| Compound | Symmetry | Case | Method | Remark | Result | measured |
|---|---|---|---|---|---|---|
| Ti₂Sn | P6₃/mmc, no. 194 | +1.5% uniaxial strain along [11-20] | DFT-r2SCAN | - | DOS within ~0.2 eV of EF 0.486 states/eV per atom; strain energy per atom 2.259 meV/atom; applied uniaxial stress (σ > 0 for tension) 2.612 GPa | - |
| Sn4CdS4Te | I4/m | on the lattice of Pb4CdS4Te | DFT (LDA) | doubtful: the gap is so narrow that the bands may be crossed or inverted | theoretical Eg 0.14 eV | - |
| ZrTi₂Nb₆ | C2/m, no. 12 | - | DFT-PBEsol | - | DOS within ~0.2 eV of EF 1.634 states/eV per atom; VRH shear modulus G 25.42 GPa; Young's modulus (Voigt–Reuss–Hill average) 72.18 GPa; isotropic Poisson ratio (VRH) 0.420; longitudinal sound velocity vl (polycrystalline) 4.872 km/s; vt (polycrystal) 1.811 km/s | - |
| TlUF₆ | R-3, no. 148 | - | DFT-PBEsol | - | theoretical density 6.528 g/cm³; mean nearest-neighbour distance 2.182 angstrom; lattice parameter a 7.799 angstrom; c 8.061 angstrom; avg. NN distance at the Tl site (12 neighbors) 3.093 angstrom | - |
| LuAgS₂ | I4₁md, no. 109 | at 1.5 GPa | PET-OMAD-S (machine-learned potential) | - | mean atomic volume 19.6 Å³/atom | - |
| Rb2CdZnF6 | Fm-3m | - | AM05 | - | isotropic Poisson ratio (VRH) 0.308; longitudinal sound velocity vl (polycrystalline) 4.616 km/s; vt (polycrystal) 2.429 km/s; θD from elastic constants 322.8 K | - |
| ordered AcY₂O₄I₀.₅Br₀.₅ | I4/mmm, no. 139 | - | DFT-PBEsol | - | me* 0.36 m_0 | - |
| Li₃Mg | Fm-3m, no. 225 | - | DFT-PBEsol | - | mean atomic volume 20.0 Å³/atom | - |
| Li₂ThAs₂ | P-3m1, no. 164 | - | DFT-PBEsol | - | single-crystal elastic constant C13 32.37 GPa; single-crystal elastic constant C33 89.96 GPa; single-crystal elastic constant C44 31.46 GPa; isotropic Poisson ratio (VRH) 0.235; longitudinal sound velocity vl (polycrystalline) 4.128 km/s; vt (polycrystal) 2.429 km/s | - |
| Au₂HgSiSSe₃ | Cm, no. 8 | - | r²SCANh | - | theoretical Eg 1.43 eV | - |
| Ga4Al4TeSe7 | P3m1 | +0.75% biaxial strain in the (0001) plane | r²SCAN+D3(BJ) | - | me* 0.57 m_0 | - |
| TiPt2Al | P4/mmm | -3% biaxial strain in the (001) plane | optB88-vdW | - | wavenumber of the lowest-lying optical phonon at the Brillouin zone centre (negative if imaginary) 72.35 cm^-1 | - |
| C₁₈H₁₂N₂O₂ | P-1, no. 2 | - | HISS | - | me* 3.84 m_0 | - |
| PbSnO₃ | R3c, no. 161 | - | DFT-r2SCAN | - | theoretical Eg 2.13 eV | PbSnO3 (Fd-3m): band gap = 2.8 eV (powder, UV-vis diffuse reflectance) |
| NaLi2Y3S6 | C2/m | - | DFT-HSE06 | without LO-TO splitting | highest optical phonon frequency at Γ 296 cm^-1 | - |
| Pt₂NiSi | Fmmm, no. 69 | - | MS1 | doubtful: the average over energy may be far from the value at the Fermi level itself, and can even change the other way | DOS within ~0.4 eV of EF 0.526 states/eV per atom | - |
| Sr₄PBiS | I4mm, no. 107 | at 1 GPa | DFT-PBEsol | - | mean atomic volume 33.3 Å³/atom | - |
| ordered In₀.₂₅Al₀.₇₅P | Amm2, no. 38 | +1% biaxial strain in the (100) plane | GLLB-SC | - | theoretical Eg 2.38 eV | - |
| hexagonal close-packed Ru | - | -0.75% uniaxial strain along [11-20] | DFT (LDA) | - | mean atomic volume 13.0 Å³/atom | unstrained Ru (P63/mmc): volume = 13.57 Å³/atom (diffraction) |
| Cu2V2Se3S3 | Pm | -1.5% uniaxial strain along [001] | PBEsol+DMFT | - | theoretical Eg 0.00 eV | - |
| BaSn₂Te₃ | P-3m1, no. 164 | P3m1 order with 33% unlike pairs | vdW-DF3-opt1 | - | reciprocal of the direction-averaged inverse hole effective mass 0.235 m_0 | - |
| Hg₄Cd₂SeTe₅ | Cm, no. 8 | on the lattice of Hg4Zn2SeTe5 | DFT-r2SCAN | - | mean nearest-neighbour distance 2.724 angstrom; avg. NN distance at the Cd site (4 neighbors) 2.743 angstrom | - |
| ordered Sn₀.₅Ge₁.₅C₃ | R3m, no. 160 | - | DFT-PBEsol | - | mean atomic volume 11.6 Å³/atom | - |
| IrCuS₄ | P2/m, no. 10 | - | r²SCAN+D3(BJ)-ATM+SOC | - | mean atomic volume 17.5 Å³/atom | - |
| Zr₃PtNiAgAl₃ | P-6, no. 174 | - | DFT-r2SCAN | - | DOS within ~0.2 eV of EF 0.553 states/eV per atom; VRH shear modulus G 58.87 GPa; Young's modulus (Voigt–Reuss–Hill average) 155.2 GPa; single-crystal elastic constant C11 210.2 GPa; single-crystal elastic constant C12 94.72 GPa; single-crystal elastic constant C13 124.7 GPa | - |
| Rb₂I₃BrF₂ | Pmm2, no. 25 | - | PBE0-1/3+SOC | - | theoretical Eg 3.38 eV | - |
| ordered Hf₀.₂₅Zr₀.₇₅S₁.₅Se₀.₅ | R-3m, no. 166 | - | DFT-PBEsol | - | VRH shear modulus G 27.21 GPa; Young's modulus (Voigt–Reuss–Hill average) 66.98 GPa; single-crystal elastic constant C11 77.30 GPa; single-crystal elastic constant C12 22.07 GPa; single-crystal elastic constant C13 20.72 GPa; single-crystal elastic constant C33 92.59 GPa | - |
| HMgOF | Pmn2₁, no. 31 | - | QSGW | - | theoretical Eg 10.33 eV | - |
| AgCuCl₆ | P312, no. 149 | - | vdW-DF2 | - | mean atomic volume 23.4 Å³/atom | - |
| AlHf₂NbO₈ | I-4m2, no. 119 | -1.6% biaxial strain in the (001) plane | DFT-HSE06 | - | theoretical Eg 4.07 eV | - |
| TaCoNi₂ | Amm2, no. 38 | - | LDA (VWN) | - | DOS within ~0.2 eV of EF 0.405 states/eV per atom | - |
| ordered Sr₀.₅Ca₀.₅AgAs₀.₅P₀.₅ | P-3m1, no. 164 | +3% biaxial strain in the (0001) plane | PBEsol0 | - | theoretical Eg 0.97 eV | - |